Calculated properties

At the MACE-MPA-0+D3(BJ) (machine-learned potential) level, orthorhombic ZnSn₃O₄ (Amm2) shows a wavenumber of the lowest-lying optical phonon at the Brillouin zone centre (negative if imaginary) of 54.66 cm^-1. At the SevenNet-l3i5 (machine-learned potential) level, hexagonal Y₄Sb₂S₃ (P6̄m2) shows a heat of formation of -1.47 eV/atom. At the DFT (r2SCAN) level, the (001) surface plane of monoclinic silver carbonate (4.9 Å thick) shows an electron affinity χ of 4.12 eV. According to DFT (PBEsol), RbBSe3 (P21/c) has a cell volume per atom of 26.3 Å3/atom. In experiments on it, the volume is 26.77 Å³/atom (diffraction). According to DFT (PBE), the (110) surface plane of orthorhombic Al₂CuIr (Cmme) (8.7 Å thick) has an electronic density of states near the Fermi level (within about 0.2 eV) of 0.388 states/eV per atom. At the DFT (LDA) level, cubic Al₄AsP₃ (P4̄3m) shows a hole conductivity effective mass (directional harmonic mean) of 0.313 m_0, a GH of 45.63 GPa, a polycrystalline Young's modulus (Hill) of 116.4 GPa, a maximum phonon frequency at Γ (simulation cell) of 430.3 cm^-1, an energy relative to the composition-weighted average of AlP and AlAs in their F4̄3m forms of 4.805 meV per atom and a Poisson's ratio (Voigt–Reuss–Hill average) of 0.276. At the PET-OMAD-S (machine-learned potential) level, a neutral B vacancy in CrB-type nickel monoboride (supercell of 24 atoms, under boron-rich conditions) shows an energy of formation of 0.22 eV. According to DFT (PBE), the (112̄0) surface plane of rhombohedral Al₂In₃P₅ (R3m) (4.1 Å thick) has a specific surface energy of 0.52 J m-2. According to PBE0@PBE, the (100) surface plane of orthorhombic ZnMgF₄ (Cmmm) (16.8 Å thick) has an ionisation energy of 11.17 eV. At the DFT (PBEsol) level, the (101) surface plane of tetragonal NiRuSi₄ (P4/mmm) (12.7 Å thick) shows a WF of 5.04 eV. According to MEAM (force field), rhombohedral NiPd (R3̄m) has a cell volume per atom of 13.2 Å3/atom. According to DFT (r2SCAN), triclinic Sn₂CdZnAs₂P₂ (P1) has an average distance from Cd to its 4 nearest neighbors of 2.597 Å.